SevenNet-l3i5 (machine-learned potential) predicts that cubic SrTiO3 (at 5 GPa) has a mean atomic volume of 11.9 Å³/atom. In experiments on SrTiO3 (Pm-3m) at ambient pressure, the volume is 11.91 Å³/atom (diffraction).
GGA-PBEsol gives Bi1 Ga4 Sb3 (Pmm2) (on the lattice of In4Sb3Bi) a mean nearest-neighbour distance of 2.830 Å and an average distance from the Ga site to its 4 nearest neighbors of 2.846 Å.
SevenNet-l3i5 (machine-learned potential) gives Li2 Nb1 S6 Ta1 (R3) a lowest optical-branch frequency at the BZ center (negative for an imaginary mode) of 49.57 cm⁻¹.
GGA-PBE predicts that zinc-blende GaN (F-43m) (+1.5% biaxial strain in the (001) plane, other dimensions held) has a mean nearest-neighbour distance of 1.989 Å, a minimum first-shell distance around N of 1.989 Å and a distance from N to its farthest first-shell neighbor of 1.989 Å.
GGA-PBEsol gives Al3As2Sb (C2221) a ΔHf of -0.31 eV atom⁻¹.
GGA-PBE predicts that Co3 Ge1 Nb3 Si2 (P-62m) has an a of 6.247 Å and a c-axis lattice parameter of 3.689 Å.
r²SCAN predicts that Al1 N3 Sc1 Y1 (Imm2) (+3.6% uniaxial strain along [001]) has a mean atomic volume of 11.9 Å³/atom.
PET-MAD-S 1.6 (machine-learned potential) predicts that Ag1 Al5 Mo1 W1 (P4/mmm) (+1.2% biaxial strain in the (100) plane) has an energy difference ΔE with respect to the unstrained lattice of 2.734 meV per atom and an average in-plane stress (σxx + σyy)/2 (tensile > 0) of 2.361 GPa.
MACE-MPA-0 (machine-learned potential) predicts that Al2 Ga1 In1 N6 Sc2 (C2) (at 4 GPa) has a mean atomic volume of 10.3 Å³/atom.
MACE-MPA-0 (machine-learned potential) gives Ag2 Cu1 In1 (P3m1) an isotropic shear modulus μ (Hill approximation) of 19.22 GPa, a Young's modulus (Voigt–Reuss–Hill average) of 53.05 GPa, a c11 of 87.18 GPa, a c12 of 63.81 GPa, a c13 of 61.29 GPa and a c33 of 122.0 GPa.
GLLB-SC gives Bi3 Ge1 Sb1 Te7 (P3m1) (-2.25% biaxial strain in the (0001) plane) a computed Eg (direct) of 0.900 eV.
GGA-PBEsol gives MgZn2S3 (P3m1) an a of 3.851 Å, a c-axis lattice parameter of 18.98 Å, a calculated density of 3.423 g/cm3 and a mean nearest-neighbour distance of 2.339 Å.
GGA-PBE gives WMoCuAl5 (P4/mmm) (+1.5% biaxial strain in the (110) plane) an energy difference ΔE with respect to the unstrained lattice of 7.437 meV per atom and an average in-plane stress (σxx + σyy)/2 (tensile > 0) of 5.285 GPa.
PET-MAD-S 1.6+D3(BJ) (machine-learned potential) predicts that Ga1 In3 S1 Se3 (P3m1) (-3% biaxial strain in the (0001) plane) has a lowest optical-branch frequency at the BZ center (negative for an imaginary mode) of 19.01 cm⁻¹.
PET-MAD-S 1.6+D3(BJ) (machine-learned potential) predicts that Mo4 S5 Se3 (P3m1) (+2% biaxial strain in the (0001) plane) has an energy difference ΔE with respect to the unstrained lattice of 10.56 meV per atom and an average in-plane stress (σxx + σyy)/2 (tensile > 0) of 4.274 GPa.
HSE06@PBE gives S1 Sb2 Te2 (R3m) (+1.5% biaxial strain in the (0001) plane) a computed Eg (direct) of 0.514 eV.
RPBE predicts that CuAl (Pm-3m) has a mean atomic volume of 13.8 Å³/atom. When CuAl (C2/m) is measured, the volume is 14.03 Å³/atom (diffraction).
LDA gives Cd3Sn2MgO6 (P4mm) (at 3 GPa) a computed energy gap of 0.00 eV.
r²SCAN predicts that La3Pb (Pm-3m) has a calculated density of 7.908 g/cm3, a mean nearest-neighbour distance of 3.591 Å, an a of 5.079 Å and an average distance from the Pb site to its 12 nearest neighbors of 3.591 Å.
AM05 predicts that Co1 Mn1 Ni2 (Pmmm) (remark: doubtful: it includes the strain energy of another functional's geometry) has a ΔHf of 0.01 eV atom⁻¹.
BLYP predicts that Cu2InGaO4 (P-3m1) has a mean atomic volume of 13.3 Å³/atom.
PET-OMat-S (machine-learned potential) predicts that TaNbP8 (P4/mmm) has a lowest optical-branch frequency at the BZ center (negative for an imaginary mode) of 87.97 cm⁻¹.
WC gives bcc V a mean atomic volume of 13.0 Å³/atom. As measured, V (Im-3m) has a volume of 13.86 Å³/atom (diffraction).
r²SCAN gives S2 Zr1 (Fm-3m) a mean atomic volume of 20.4 Å³/atom.